Simulation summary

In the lab, BaGeF6 (R-3m) shows a volume of 13.63 Å³/atom (diffraction). With MACE-MPA-0 (machine-learned potential), we obtain for BaGeF₆ (barium hexafluorogermanate) (#166) a volume of 14.6 Å³ per atom.
Calculations on Nb₂CO (#187) with LAK yield a density of states within about 0.2 eV of the Fermi level of 0.085 states/eV per atom.
Calculations on Sn₃SiGe₄ (#38) with DFT (PBE) yield a longest distance from Sn to its first shell of neighbours of 2.791 Å.
With DFT (r2SCAN), we obtain for SnSi₉ (#82) a calculated band gap of 0.78 eV.
Calculations on ZrHfCa₂S₆ (#146) (at 4 GPa) with DFT (PBE) yield a calculated band gap of 1.53 eV.
Calculations on ZnMg₃O₄ (#221) (+2.25% shear strain between [001] and [110]) with DFT (r2SCAN) (remark: without LO-TO splitting) yield a highest zone-center phonon frequency of 533 cm⁻¹.
With PBE0, we obtain for TiZrS₄ (#125) (started as P4/nbm) a calculated smallest direct gap of 1.889 eV.
Calculations on SnTiPb₂O₆ (#99) with HSEsol yield a calculated band gap of 2.24 eV.